First-principles data

| crystal | space group | case | functional | computed energy gap [eV] | experimental value |
|---|---|---|---|---|---|
| rhombohedral ordered In₀.₅Ga₀.₅N | #160 | ε = +1% along [0001], all other strain components zero | PW91 | 0.26 | In0.5Ga0.5N (alloy, wurtzite, P63mc): band gap 1.75 eV (film, 295 K, optical absorption) |
| PbCdSeTe | R3m | at 4.5 GPa | DFT-LDA | 0.00 | - |
| orthorhombic MoMn | #65 | under uniaxial strain of -1% in the [100] direction | DFT-LDA | 0.00 | - |
| wurtzite GaN | P63mc | -0.5% uniaxial strain along [0001] | DFT (PBEsol) | 1.94 | unstrained GaN (P63mc): band gap 3.4 eV (bulk) |
| La4P2O3 | P-6m2 | - | DFT (PBEsol) | 0.00 | - |
| t-HfO₂ | - | under biaxial strain of +1% in the (001) plane | HSE06@PBE | 6.31 | HfO2 (phase not stated): band gap 6.0 eV (gate dielectric) |
| CoPtCu | I4mm | - | DFT (PBEsol) | 0.00 | - |
| monoclinic Y₂Al₃BN₆ | #8 | at 4.5 GPa | HSEsol | 3.28 | - |